DFT results

compound & symmetry & case & experimental value & theory & remark & result \\
\hline
YAgSe$_{2}$ & C2/m & ε$_{biax}$ = -1.5% in the (100) plane & - & DFT (PBEsol) & - & volume 24 Å³/atom \\
TiMnTe$_{4}$ & C2/m & - & - & rev-vdW-DF2 & - & density of states within about 0.2 eV of the Fermi level 0.634 states/eV per atom; spin polarisation near the Fermi level 3.61 %; largest spin moment on one atom 2.921 μB \\
Ni$_{6}$AlSe$_{2}$ & I4mm & - & - & DFT (PBEsol) & - & computed band gap 0.0 eV \\
Ti3S3SeTe2 & Cm & on the lattice of Mo3S3SeTe2 & - & rev-vdW-DF2 & - & density of states within about 0.2 eV of the Fermi level 0.587 states/eV per atom \\
MgHg$_{2}$ZnS$_{4}$ & R3m & - & - & DFT (PBEsol) & - & bulk modulus 63 GPa \\
Mg4PbP2Bi2 & P4/mmm & - & - & rSCAN & doubtful: the average over energy may be far from the value at the Fermi level itself, and can even change the other way & density of states within about 0.2 eV of the Fermi level 0.582 states/eV per atom \\
TaWCo$_{6}$ & I4mm & - & - & DFT (r2SCAN) & - & energy of formation 0.1 eV/atom \\
neptunyl(VI) fluoride (NpO$_{2}$F$_{2}$) & R$\bar{3}$m & +3% strain applied along the [11$\bar{2}$0] axis & - & rVV10 & without LO-TO splitting & top optical phonon 915 cm-1 \\
Hf$_{4}$Fe$_{3}$Pt & P4/mmm & - & - & DFT (PBEsol) & - & density 14.33 g/cm³; mean distance to the nearest neighbour 2.706 Å; lattice constant a 3.076 Å; lattice constant c 13.18 Å; mean distance from the Pt site to its 14 nearest neighbours 3.012 Å \\
triiron tetrasulfide (Fe$_{3}$S$_{4}$) & C2/m & - & Fe3S4 (Fd-3m): ordered moment 3.25 μB (for Fe, on the octahedral site, the larger of the two, at 10 K, by neutron powder diffraction) & DFT (PBEsol) & - & density of states within about 0.2 eV of the Fermi level 0.721 states/eV per atom; spin polarisation near the Fermi level 15.81 %; largest spin moment on one atom 0.382 μB \\
CrWPt$_{6}$ & P$\bar{6}$m2 & - & - & MACE-MPA-0 (machine-learned potential) & - & elastic constant C44 67.20 GPa; Poisson's ratio (Hill average) 0.341; longitudinal speed of sound in a polycrystal 4.430 km/s; transverse speed of sound in a polycrystal 2.179 km/s; elastic Debye temperature 294.1 K \\
NiAs-type PtSn & P63/mmc & +0.75% biaxial strain in the (11-20) plane & - & DFT (r2SCAN) & - & strain normal to the (11-20) plane -0.908 % \\